First-principles data

Compound	Space group	System	measured	Method	Remark	Result
tantalum niobium gallium carbide (TaNbGaC)	Pm	-	-	MVS	-	N(E) within ~0.2 eV of EF 0.334 states/eV per atom
rock-salt CdS	Fm-3m	-3% biaxial strain in the (110) plane	unstrained CdS (phase not stated): band gap = 2.3 eV (Pt-loaded photocatalyst)	HLE17	-	calculated bandgap 1.05 eV
CoNi2Se4	C2/m	+1% biaxial strain in the (010) plane, other dimensions held	-	PBEsol	-	N(E) within ~0.2 eV of EF 0.649 states/eV per atom; strain-induced change in total energy 2.264 meV per atom; half-trace of the in-plane stress tensor (compression negative) 2.373 GPa
SC16 GaAs	-	-	GaAs (F-43m): volume = 22.59 Å³/atom (diffraction)	GFN1-xTB (tight binding)	-	average volume per atom 22.1 Å³/atom
HoTeH	P-6m2	-	-	PBEsol	not the ground state	N(E) within ~0.2 eV of EF 2.329 states/eV per atom; mean Fermi speed 0.493 10⁵ m/s; degree of spin polarisation around EF -91.44 %; maximum site-projected spin moment 3.706 μB
intermetallic WMo2Co	R-3m	-	-	AM05	-	net spin moment 0.24 μ_B/atom
palladium niobium sulfide (PdNb2S6)	C2/m	+1.2% biaxial strain in the (010) plane	-	BEEF-vdW	-	calculated bandgap 0.00 eV
tantalum molybdenum telluride (Ta4MoTe10)	R3m	-	-	r2SCAN+rVV10	-	formation energy -0.37 eV/atom
strontium iridium boride (SrIr2B2)	Fddd	+3% biaxial strain in the (001) plane	unstrained SrIr2B2 (Fddd): volume = 15.19 Å³/atom (diffraction)	PBEsol	-	average volume per atom 15.5 Å³/atom
CoGe2F6	P-1	-	-	rev-vdW-DF2	-	average volume per atom 15.5 Å³/atom
potassium cobalt arsenide (K2CoAs2)	Cmcm	-	-	PBE	-	average volume per atom 27.4 Å³/atom
C16H4I4N4	P-1	-	-	r2SCAN+D3(BJ)	doubtful	hole effective mass mh* harmonically averaged over directions 0.980 m0
1T-NbTe2	P-3m1	-2.4% uniaxial strain along [11-20]	unstrained NbTe2 (C2/m): band gap = 0 eV (a metal, no gap)	HSE06+D3(BJ)	-	calculated bandgap 0.00 eV
TiSr2Ba2GeS8	Pm	-	-	ωB97X	-	calculated bandgap 7.94 eV
BaPbTiNbO6	I4/mmm	at 3 GPa	-	HSE06	-	N(E) within ~0.4 eV of EF 0.181 states/eV per atom
CuPdPTe2	Cmc21	-	-	PBEsol+DMFT	-	calculated bandgap 0.00 eV
barium ruthenium lead sulfide (Ba2RuPbS6)	P4/mmm	at 3 GPa	-	PBEsol	-	average volume per atom 23.3 Å³/atom
C22H19NOSe	P1	at 2 GPa	-	r2SCAN+D3(BJ)	-	distance from O to its farthest first-shell neighbor 1.226 Å
intermetallic TaPt6Pb	P4/mmm	-	-	HSE06	-	softest optical mode frequency at q = 0 (negative if unstable) 45.63 cm-1
thallium cobalt chloride (TlCoCl3)	P63/mmc	spins parallel	-	HSE06	-	net spin moment 0.60 μ_B/atom
lead zirconium oxide (PbZrO3)	P21/m	-1.2% uniaxial strain along [010]	unstrained PbZrO3 (Pbam): density = 8.3 g/cm³	HSE06	-	lattice constant a 5.617 Å; b-axis lattice constant 3.438 Å; lattice parameter c 7.223 Å; ρ 8.303 g cm⁻³; average nearest-neighbor distance 2.122 Å; shortest center-to-vertex distance in the Pb coordination polyhedron 2.231 Å
cesium silver sulfide (CsAgS3)	C2/c	+2% biaxial strain in the (001) plane	-	PBEsol	-	average electron effective mass 0.46 m0
Sc4Bi2SeS	I-4m2	-	-	r2SCAN	-	N(E) within ~0.2 eV of EF 0.517 states/eV per atom
cubic YOH	F-43m	-	-	vdW-DF3-opt1	-	average electron effective mass 0.63 m0
MgHf2N	C2/m	-	-	PET-OMat-S (machine-learned potential)	without LO-TO splitting	highest-frequency Γ mode without LO–TO splitting 512 cm-1
tantalum nickel arsenide (Ta2NiAs)	P21/m	-	-	MACE-MPA-0 (machine-learned potential)	-	bulk modulus B 229 GPa
Mo2SnS4Te2	P3m1	-	-	r2SCAN+D3(BJ)	-	formation energy -0.45 eV/atom
intermetallic MoCo2Ti	P4/mmm	at 10 GPa	-	PBEsol	-	N(E) within ~0.2 eV of EF 1.111 states/eV per atom; mean Fermi speed 3.609 10⁵ m/s; relative enthalpy ΔH vs. the I4/mmm polymorph 8.93 meV per atom
indium gallium aluminum nitride (In5Ga2AlN8)	P3m1	+3.38% shear strain between [1-100] and [11-20]	-	HSE06	-	average nearest-neighbor distance 2.016 Å; shortest center-to-vertex distance in the Ga coordination polyhedron 1.925 Å; distance from Ga to its farthest first-shell neighbor 2.061 Å
rubidium calcium hydride (RbCaH3)	Pm-3m	-	-	HSE03	-	calculated minimum vertical band gap 4.216 eV; hole effective mass mh* harmonically averaged over directions 1.780 m0
UNCl	P4/nmm	+3% uniaxial strain along [001]	-	r2SCAN	doubtful	N(E) within ~0.2 eV of EF 0.495 states/eV per atom; degree of spin polarisation around EF 100 %
strontium vanadium niobium oxide (Sr2VNbO6)	C2/m	spins ferromagnetic	-	PBEsol	doubtful	degree of spin polarisation around EF 34.68 %; maximum site-projected spin moment 0.609 μB